Ag2HgTiF6 (space group P-31m) | r2SCAN+U | ρ_calc: 6.76 g/cm3
CsRb2P (space group P63mc) | r2SCAN+rVV10 | volume per atom: 41.0 Å³/atom
AgNiF3 (space group R-3) | r2SCAN+U | theoretical minimum direct energy gap: 2.03 eV
KBrO3 (space group R3m) | r²SCAN | formation enthalpy: -0.67 eV atom⁻¹ [observed: formation enthalpy -360.2 kJ/mol (298 K)]
Hg3Ga4Se9 (space group P1) | a Pourbaix diagram (r2SCAN+rVV10, with tabulated energies of ions and oxides) | highest atomic fraction in aqueous or gaseous species (excluding O and H atoms) at pH 1 over the potential range −0.7 to 0.7 V: 81 % | Pilling–Bedworth ratio for the O-containing solids formed at the material's least stable point from −0.7 to 0.7 V at pH 1: 0.0 | highest energy above the Pourbaix hull at pH 1 for potentials from −0.7 to 0.7 V: 0.59 eV atom⁻¹
NbCo2Si2 (space group I4/mmm) | GGA-PBE | ρ_calc: 6.89 g/cm3 | decomposition energy ΔEd (compound minus competing phases): 130 meV per atom | cohesive energy Ec: 5.79 eV atom⁻¹ | density of states at the Fermi energy: 0.49 per eV per atom
CaCdB2O5 (space group P-1) | r²SCAN | volume per atom: 11.9 Å³/atom
Tl2Ag3InTe4 (space group P-3m1) | r2SCAN+rVV10 | modulus of rigidity: 6 GPa | tensile modulus: 17 GPa
MgNi2F6 (space group P42/mnm) | r²SCAN | volume per atom: 11.0 Å³/atom
CsAgSm2Te4 (space group Cmcm), nonmagnetic calculation | GGA-PBE (remark: 4f levels left out) | theoretical Eg: 0.86 eV
inverse spinel NiGa2O4 (space group Imma) | r2SCAN+U | formation enthalpy: -1.95 eV atom⁻¹
PdTlPb2 (space group P4/mmm) | r²SCAN | total magnetic moment per atom: 0.00 Bohr magnetons per atom
NiFeO2F (space group P-1), start: HSE06 | G0W0@HSE06 | HSE06+G0W0 band gap: 3.69 eV | minimum direct quasiparticle gap within a single spin channel (G_0W_0, HSE06 starting point): 3.90 eV | splitting between majority- and minority-spin conduction band edges in HSE06-based G0W0: 1.93 eV | exchange splitting of the valence band maximum from G0W0 on top of HSE06: 0.16 eV
BaCo4S4 (space group I4/m) | r²SCAN | volume per atom: 17.1 Å³/atom
CaBe2GeSi (space group I4mm) | GGA-PBE | total magnetic moment per atom: 0.00 Bohr magnetons per atom
LiMg2AgC6 (space group P1) | HSE06 | theoretical Eg: 3.33 eV